tetragonal ZnPt$_{6}$Fe in P4/mmm, #123 | LDA | net magnetic moment μ: 0.5 μ_B/atom
USiS in P4/nmm | PBEsol+SOC | net magnetic moment μ: 0.4 μ_B/atom
C10Br8N2 in P21/c | MS-PBEl | computed VBM–CBM gap: 2.7 eV
cubic YPS (Y$_{2}$Si$_{2}$O$_{7}$) in Fd-3m, #227 | PBEsol | mean atomic volume: 10 Å3/atom [experiment: Y2Si2O7 (C2/m): volume = 12.91 Å³/atom (100 K, diffraction)]
orthorhombic CaAg$_{2}$SiS$_{4}$ in Pmn2$_{1}$, #31, (001) plane strained biaxially by +3%, remaining dimensions unchanged | PBEsol | median energy of optical transitions: 5.426 eV | E$_{strain}$: 15.60 meV per atom | average in-plane stress (tensile positive): 3.591 GPa
VCo4Ge6 in I-42m | PBEsol | net magnetic moment μ: 0.3 μ_B/atom
tetragonal Zn$_{5}$Pd$_{4}$Pt in P4/mmm, #123 | r2SCAN | mean atomic volume: 14 Å3/atom
tetragonal PdCoTi$_{2}$ in P4/mmm, #123 | EAM (force field) | Hill shear modulus: 36.48 GPa | aggregate Young's modulus Y (VRH): 100.4 GPa | C$_{11}$: 176.8 GPa | C$_{12}$: 91.90 GPa | C$_{13}$: 134.9 GPa | C$_{33}$: 156.5 GPa